Computed values

Calculations on a neutral Al-on-Cu antisite (site 1 of 5) in Ca2Cu7Al3 in P2/m (24-atom simulation cell) with vdW-DF-cx yield an electronic density of states near the Fermi level (within about 0.4 eV) of 0.431 states/eV per atom.
With HSE06+D3(BJ), we obtain for a Zn-on-Ta substitution in 1T-TaS2 in P-3m1 (doped with 11.1% zinc) an electronic density of states near the Fermi level (within about 0.4 eV) of 0.305 states/eV per atom.
With HSE06, we obtain for neutral Li at an interstitial site in Nb2W2STe7 in P3m1 (36-atom simulation cell) an electronic density of states near the Fermi level (within about 0.4 eV) of 0.344 states/eV per atom.
With N12, we obtain for a Sb-on-As substitution (next to 1 As) in ordered In0.5Al0.5As in Amm2 (sublattice concentration 1/18) an electronic density of states near the Fermi level (within about 0.4 eV) of 0.335 states/eV per atom.
Calculations on a neutral La-on-Mg antisite in Mg2LaPt2 in P4/mmm (30-atom cell) with HSE12s yield an electronic density of states near the Fermi level (within about 0.4 eV) of 0.485 states/eV per atom.
With optB88-vdW, we obtain for Nb3In in Pm-3n an electronic density of states near the Fermi level (within about 0.4 eV) of 1.357 states/eV per atom.
Calculations on Cu2ZnAlTe4 in I-42m with r²SCAN yield an electronic density of states near the Fermi level (within about 0.4 eV) of 0.450 states/eV per atom.
With r²SCAN, we obtain for GdCoPb2Si in Fmm2 an electronic density of states near the Fermi level (within about 0.4 eV) of 0.426 states/eV per atom, a spin polarisation in the vicinity of the Fermi level of -6.35 %, a Voigt–Reuss–Hill shear modulus of 31.90 GPa, a Young's modulus (Voigt–Reuss–Hill average) of 84.24 GPa, a maximum local spin moment of 7.133 μ_B and a Poisson's ratio (Hill) of 0.320.
Calculations on a Cd-on-In substitution in Cu6InO8 in Fm-3m (sublattice concentration 1/4) with HSE06 yield an electronic density of states near the Fermi level (within about 0.4 eV) of 0.333 states/eV per atom.
With r2SCAN+rVV10, we obtain for Zr2PbO2 in I4/mmm an electronic density of states near the Fermi level (within about 0.4 eV) of 0.421 states/eV per atom.
Calculations on Co substituting for Al (site 1 of 2) in Sc9Al3O2 in P-3m1 (16.7% Co) with r²SCAN yield an electronic density of states near the Fermi level (within about 0.4 eV) of 0.706 states/eV per atom, a spin polarisation in the vicinity of the Fermi level of 19.28 %, a net spin magnetisation per cell of 4.168 μ_B and a maximum local spin moment of 1.948 μ_B.
With PBEsol, we obtain for Ba3Ni2O6 in I4/mmm an electronic density of states near the Fermi level (within about 0.4 eV) of 0.623 states/eV per atom, a spin polarisation in the vicinity of the Fermi level of 2.93 % and a maximum local spin moment of 0.581 μ_B.
With PBEsol, we obtain for a neutral Ge vacancy in Co3Ga2Ge in Cmmm (24-atom simulation cell) an electronic density of states near the Fermi level (within about 0.4 eV) of 0.663 states/eV per atom, a spin polarisation in the vicinity of the Fermi level of 2.13 % and a maximum local spin moment of 0.045 μ_B.
With SCAN+rVV10, we obtain for ScRhPtZn in F-43m (remark: doubtful) an electronic density of states near the Fermi level (within about 0.4 eV) of 0.345 states/eV per atom.
With HSE06, we obtain for a neutral Au vacancy (7-fold site) in SrAu3Sn3 in Pmmn (28-atom simulation cell) an electronic density of states near the Fermi level (within about 0.4 eV) of 0.295 states/eV per atom.
Calculations on ZrW2MoSe5S3 in Pm with HSE06+D3(BJ) yield an electronic density of states near the Fermi level (within about 0.4 eV) of 0.163 states/eV per atom.
In experiments on Co2FeSi (Fm-3m), the ordered moment is 2.6 μB (L2_1 full Heusler, for Fe, 300 K, XMCD at L2). Calculations on Co2FeSi in Fm-3m with AM05 yield an electronic density of states near the Fermi level (within about 0.4 eV) of 1.154 states/eV per atom, a spin polarisation in the vicinity of the Fermi level of -67.09 % and a maximum local spin moment of 2.734 μ_B.
Calculations on a Bi-on-Sn substitution (next to 6 S) in ZrSnS2Te2 in P3m1 (sublattice concentration 1/8) with rVV10 yield an electronic density of states near the Fermi level (within about 0.4 eV) of 0.414 states/eV per atom.
Calculations on a neutral Cu vacancy in Pd4CuIn in C2/m (36-atom cell) with HSE06 yield an electronic density of states near the Fermi level (within about 0.4 eV) of 0.304 states/eV per atom.
Calculations on a neutral Cu-on-Y antisite in Mg2Y2Cu in C2/c (30-atom simulation cell) with LDA yield an electronic density of states near the Fermi level (within about 0.4 eV) of 0.823 states/eV per atom.
Calculations on a neutral Sn vacancy (next to 3 C and 1 Si) in Sn2Si7C in R3m (40-atom simulation cell) with r²SCAN yield an electronic density of states near the Fermi level (within about 0.4 eV) of 0.164 states/eV per atom.
With BEEF-vdW, we obtain for Pd2Cu7Al2Sn in Imm2 an electronic density of states near the Fermi level (within about 0.4 eV) of 0.326 states/eV per atom.
With vdW-DF-C09, we obtain for BaMgZn2 in R-3m an electronic density of states near the Fermi level (within about 0.4 eV) of 0.680 states/eV per atom.
With HSE06, we obtain for ordered La4As2.5P0.5 in I-4 an electronic density of states near the Fermi level (within about 0.4 eV) of 0.747 states/eV per atom.
Calculations on Y2ZnGe in C2/m with vdW-DF3-opt1 yield an electronic density of states near the Fermi level (within about 0.4 eV) of 0.547 states/eV per atom.
Calculations on Mo substituting for V (site 1 of 2) in HfTi5V2N4 in Pm (16.7% Mo) with HISS+SOC yield an electronic density of states near the Fermi level (within about 0.4 eV) of 0.317 states/eV per atom.
With r2SCAN+SOC, we obtain for a Lu-on-Y substitution in YSc2AlC in P4/mmm (sublattice concentration 1/8) (remark: doubtful: the average over energy may be far from the value at the Fermi level itself, and can even change the other way) an electronic density of states near the Fermi level (within about 0.4 eV) of 0.292 states/eV per atom.
Calculations on a neutral H interstitial in LaRuIrP2 in P4/nmm (30-atom cell) with MS-PBEl yield an electronic density of states near the Fermi level (within about 0.4 eV) of 0.349 states/eV per atom.
Calculations on Zr substituting for Ti in TiWMn4 in F-43m (1 in 4) with HISS yield an electronic density of states near the Fermi level (within about 0.4 eV) of 0.554 states/eV per atom.
With optB88-vdW, we obtain for RhPd7 in Fm-3m an electronic density of states near the Fermi level (within about 0.4 eV) of 1.705 states/eV per atom.
With HSE06, we obtain for La3PSe2 in C2/m an electronic density of states near the Fermi level (within about 0.4 eV) of 0.361 states/eV per atom.
Calculations on an Y-on-Pu substitution in PuH3 in P6_3/mmc (sublattice concentration 1/6) with PBEsol+SOC (remark: not the ground state) yield an electronic density of states near the Fermi level (within about 0.4 eV) of 0.946 states/eV per atom, a net spin magnetisation per cell of 22.52 μ_B, a maximum local spin moment of 4.414 μ_B and a max. abs. orbital moment on a single atom of 2.701 μ_B.